DFT results

formula; space group; case; method; remark; result; experiment
ordered Si0.5Ge0.5O2; Cmmm, No. 65; 1:1 superlattice; PBE; -; mean atomic volume 8.9 Å³ per atom; -
HfVO4; I-4m2, No. 119; -; PBE; -; net magnetic moment μ 0.17 μB/atom; -
Nb2PSbS2; Cm; -; PBEsol; doubtful: the average over energy may be far from the value at the Fermi level itself, and can even change the other way; electronic density of states near the Fermi level (within about 0.4 eV) 0.414 states/eV per atom; -
InAlAs2; P3m1; -; SCAN; -; mean atomic volume 25.3 Å³ per atom; -
Zr2Ti2NbWN6; P3m1, No. 156; 1:1 superlattice; r2SCAN; -; electronic density of states near the Fermi level (within about 0.4 eV) 0.432 states/eV per atom; -
ordered GeS0.5Se0.5; Pmc21, No. 26; -; LDA; -; theoretical band gap 1.02 eV; GeS0.5Se0.5 (alloy, Pnma): band gap 1.28 eV (optical absorption)
V2NbCN2; Amm2, No. 38; -; PET-MAD-S 1.6 (machine-learned potential); -; mean atomic volume 10.0 Å³ per atom; -
manganese phosphide (MnP); Pnma, No. 62; -; r2SCAN; -; net magnetic moment μ 0.75 μB/atom; saturation moment per atom 0.6 μB (B31, 2S per Mn from saturation magnetization)